DFT results

* K2NiF4-type Sr2MoO4, biaxially strained by -1.5% in the (001) plane: GGA-PBEsol lattice constant a 3.821 Å, lattice constant c 12.97 Å, density 5.878 g/cm³, mean distance to the nearest neighbour 2.116 Å, shortest distance from Mo to its first shell of neighbours 1.910 Å, longest distance from Mo to its first shell of neighbours 2.117 Å; vs experiment: unstrained Sr2MoO4 (K2MgF4 type, I4/mmm): a = 3.92, c = 12.84 Å
* TiGe3O8 in C2/m, no. 12, biaxially strained by +1% in the (010) plane: r²SCAN lattice constant a 9.003 Å, lattice constant b 5.779 Å, lattice constant c 4.506 Å, density 5.578 g/cm³, mean distance to the nearest neighbour 1.891 Å, shortest distance from O to its first shell of neighbours 1.875 Å
* Zn2SnGeO6 in R3, no. 146: SevenNet-l3i5 (machine-learned potential) shear modulus (Hill average) 79.14 GPa, Young's modulus (Hill average) 206.9 GPa, elastic constant C11 316.0 GPa, elastic constant C12 146.1 GPa, elastic constant C13 110.7 GPa, elastic constant C33 258.3 GPa
* novgorodovaite (CaCH2O3Cl), (001) in-plane biaxial strain of +2%, no out-of-plane cell relaxation: LDA calculated band gap 3.45 eV
* LaVSe4 in P2/m: PBE+D3(BJ) lattice constant a 5.028 Å, lattice constant b 3.969 Å, lattice constant c 7.482 Å, density 5.748 g/cm³, mean distance to the nearest neighbour 2.551 Å, β of the conventional cell 101.9 °
* Li4TaCo3O8 in R-3m, no. 166, -1.5% [0001] uniaxial strain: GGA-PBEsol (remark: doubtful) net moment 0.62 μB/atom
* PbZnS2 in R-3m, at 6 GPa: GGA-PBE volume 19.8 Å³/atom
* YPb2TaO6 in Amm2, no. 38: PET-OMAD-S (machine-learned potential) lowest optical phonon at the zone centre (negative if imaginary) 43.87 cm⁻¹
* Nb2Mo2SSe7 in P3m1, no. 156, (0001) in-plane biaxial strain of +1%, no out-of-plane cell relaxation: optB88-vdW (remark: doubtful) density of states within about 0.4 eV of the Fermi level 0.384 states/eV per atom
* Cs2CuScCl6 in P-3m1, -1.5% biaxial strain in the (11-20) plane, other dimensions held: GGA-PBEsol energy relative to the unstrained cell 2.603 meV/atom, mean in-plane stress, positive in tension -0.805 GPa
* ScNbSn4 in F222, no. 22: PET-OMAD-S (machine-learned potential) bulk modulus 91 GPa
* Pd3Te in Fm-3m: GGA-PBE (remark: doubtful: it includes the strain energy of another functional's geometry) energy of formation -0.07 eV/atom
* rhodium aluminide (RhAl) in R-3m, no. 166, using the CoAl cell parameters: r²SCAN density of states within about 0.2 eV of the Fermi level 0.508 states/eV per atom, mean Fermi velocity 6.990 10⁵ m/s
* EuCd2PSb in P3m1, no. 156: MACE-MPA-0 (machine-learned potential) volume 26.8 Å³/atom
* Ba2SrTi3O9 in Cmmm, -2.4% uniaxial strain along [010]: GGA-PBE longest distance from Ba to its first shell of neighbours 2.844 Å, mean transverse strain 0.582 %
* KNbO3 in Pm-3m, -1.2% uniaxial strain along [111]: LDA energy relative to the unstrained cell 1.454 meV/atom, uniaxial stress, positive in tension -3.097 GPa
* MnZnZrO4 in P4322: PBE+U lattice constant a 6.330 Å, lattice constant c 8.850 Å
* H2ZnSiO4 in Pm: GGA-PBEsol mean distance from the Zn site to its 14 nearest neighbours 2.392 Å
* manganese(IV) oxide (MnO2) in Pnnm, no. 58: GGA-PBEsol longest distance from O to its first shell of neighbours 1.877 Å
* Mg2Co3Ni3C2 in P4mm, no. 99: PET-OMat-S (machine-learned potential) energy of formation -0.13 eV/atom
* NbNi9Ga2 in P4/mmm, no. 123, biaxially strained by +2% in the (001) plane: PW91 (remark: doubtful: the average over energy may be far from the value at the Fermi level itself, and can even change the other way) density of states within about 0.4 eV of the Fermi level 0.557 states/eV per atom
* elemental silver (Ag) in C2/m, no. 12, biaxially strained by -1.2% in the (001) plane: SCC-DFTB (tight binding) volume 19.2 Å³/atom; vs experiment: unstrained Ag (Fm-3m): volume 17.06 Å³/atom (diffraction)
* CdB2HfO6 in R-3, at 1.5 GPa: GGA-PBEsol lattice constant a 4.894 Å, lattice constant c 15.50 Å, density 6.332 g/cm³, mean distance to the nearest neighbour 1.542 Å, shortest distance from O to its first shell of neighbours 1.379 Å, longest distance from O to its first shell of neighbours 1.379 Å
* Fe3RhN in Pm-3m, +1.6% biaxial strain in the (111) plane, other dimensions held: LDA density of states within about 0.2 eV of the Fermi level 1.201 states/eV per atom, spin polarisation near the Fermi level -5.92 %, largest spin moment on one atom 2.036 μB, energy relative to the unstrained cell 6.445 meV/atom, mean in-plane stress, positive in tension 6.991 GPa